{"compound": "Ca4PbTe5", "space_group": "I4/mmm", "system": "(100) surface, 9.0 Å film", "method": "HSE", "calculated band gap [eV]": 1.9}
{"compound": "C1 In6 P2", "space_group": "P1̄", "method": "GGA-PBEsol", "calculated band gap [eV]": 0.0}
{"compound": "CsHgBrI2", "space_group": "P21/m", "method": "HISS", "calculated band gap [eV]": 3.7}
{"compound": "CaAlAsO", "space_group": "P63mc", "system": "(11-20) surface, 5.8 Å film", "method": "sX-LDA", "calculated band gap [eV]": 2.0}
{"compound": "Sc3 Sn1", "space_group": "Pm3̄m", "method": "BLYP", "calculated band gap [eV]": 0.0}
{"compound": "(110)-oriented Ca1 Ir2 Zr1 surface", "space_group": "P4/mmm", "system": "9.1 Å film", "method": "v2-sregTM", "calculated band gap [eV]": 0.0}
{"compound": "Cd2Hg2SeTe2S", "space_group": "Cm", "method": "HSE", "calculated band gap [eV]": 0.2}
{"compound": "Bi1 Sb1 Te3", "space_group": "P2₁/m", "system": "ultrathin sheet, 1 layer", "method": "HSE06@PBE", "calculated band gap [eV]": 1.2}
{"compound": "Ga1 Ni2 Y1", "system": "(112̄0)-oriented slab, about 12 Å thick (on the ordered crystal's own axes), with Sn for the outermost Ga", "method": "HSE", "calculated band gap [eV]": 0.0}
{"compound": "Ag1 Au1 Rh1 Zn3", "space_group": "I4/mmm", "method": "HSE03", "calculated band gap [eV]": 0.0}
{"compound": "(001)-oriented alpha-NaSbS₂ surface", "system": "11.3 Å film", "measured": "bulk NaSbS2 (monoclinic, C2/c): band gap = 1.73 eV (powder, 300 K, UV-Vis diffuse reflectance)", "method": "HSEsol", "calculated band gap [eV]": 1.4}
{"compound": "(110)-oriented Au1 Sb1 surface", "space_group": "Fm3̄m", "system": "4.0 Å film", "method": "BEEF-vdW", "calculated band gap [eV]": 0.0}
{"compound": "Ag1 Ru1 Ti4", "space_group": "P4/mmm", "method": "HSEsol", "calculated band gap [eV]": 0.0}
{"compound": "Ga1 Ge1 Sb1 Se1", "space_group": "P3m1", "system": "ultrathin sheet, 2 layers", "method": "HSE12", "calculated band gap [eV]": 1.4}
{"compound": "Al1 In1 S2 Te1", "space_group": "Cm", "method": "GW (G₀W₀@PBE)", "calculated band gap [eV]": 1.4}
{"compound": "Ca1 Mg1 Sb2", "system": "(100)-oriented slab, about 9 Å thick ({100} on the underlying tetragonal axes), with Zn for the outermost Mg", "method": "HSE", "calculated band gap [eV]": 0.6}